Calculated properties

Compound & Space group & System & Theory & Bulk modulus [GPa] & observed \\
\hline
C & Fd-3m & - & PBE & 433 & bulk modulus 442 GPa (cubic, 298 K) \\
full-Heusler PbPd$_{2}$Lu & - & - & PET-OMAD-S (machine-learned potential) & 106 & - \\
cubic MoNb & Pm$\bar{3}$m, #221 & - & r2SCAN & 225 & - \\
orthorhombic PtIrMoW & Pmm2, #25 & - & PBEsol & 336 & - \\
rocksalt PbSe & - & - & GFN1-xTB (tight binding) & 97 & bulk modulus 48.5 GPa \\
cubic HgLiP & F$\bar{4}$3m, #216 & - & LDA & 66 & - \\
AlB2-type TaB2 & P6/mmm & at 3 GPa & PBEsol & 332 & TaB2 (AlB2-type hexagonal, P6/mmm): bulk modulus 336.3 GPa (powder, equation of state from high-pressure X-ray diffraction) \\
AuGa2 & Fm-3m & - & PBE & 70 & - \\